At the PBEsol level, tetragonal barium strontium zirconium oxide BaSrZr2O6 [P4/mmm] (under biaxial strain of -2.4% in the (110) plane, other dimensions fixed) shows a calculated energy gap of 3.1 eV.
According to PBEsol, tetragonal manganese zinc telluride MnZnTe2 [P-4m2] (+1.5% (001) biaxial strain) has a calculated energy gap of 1.1 eV. Experimentally, unstrained MnZnTe2 (alloy, F-43m) has an optical gap of 2.0 eV (UV-vis-NIR absorption edge).
At the PBEsol level, cubic ZrN (ε_[110] = -2.4%, uniaxial) shows a calculated energy gap of 0.0 eV. In the lab, unstrained ZrN (Fm-3m) shows a band gap of 0 eV (a metal, no gap).
At the PBE0@PBE level, a sheet of MoSe2 shows a calculated energy gap of 2.7 eV.
According to PBE, HfZrO4 [Pc] (-1.5% biaxial strain in the (100) plane) has a calculated energy gap of 3.8 eV.
According to HSE06@PBE, α-Si3N4 [P31c] (-1.2% (0001) biaxial strain) has a calculated energy gap of 6.4 eV. In the lab, unstrained Si3N4 (P31c) shows an optical gap of 5.6 eV (powder, diffuse reflectance edge).
At the PBEsol level, sinoite (Si2N2O) (ε_[001] = +2%, uniaxial) shows a calculated energy gap of 4.8 eV.
At the PBEsol level, rhombohedral Co-Sn compound Co3Sn2 [R-3m] (under biaxial strain of +4.5% in the (0001) plane, other dimensions fixed) shows a calculated energy gap of 0.0 eV.